compound & space group & case & functional & result & experiment \\
\hline
AgCu₇O₄ & P2/m & - & WC & cell volume per atom 13.2 Å3/atom & - \\
GaS (gallium monosulfide) & P6₃/mmc & starting model isostructural with NiAs & r2SCAN & N(E) within ~0.2 eV of E_F 0.283 states/eV per atom; average band velocity magnitude at E_F 7.971 10⁵ m/s & - \\
CrGe₃La & P6₃/mmc & - & r2SCAN & N(E) within ~0.2 eV of E_F 0.405 states/eV per atom; spin polarization around the Fermi energy 33.07 %; largest local magnetic moment (spin contribution) 2.349 μB & ordered moment = 1.4 μB (hexagonal perovskite, for Cr, 5 K, neutron powder diffraction) \\
NSiWZr & R3m & under 20 GPa & PBE & N(E) within ~0.2 eV of E_F 0.555 states/eV per atom; average band velocity magnitude at E_F 3.973 10⁵ m/s & - \\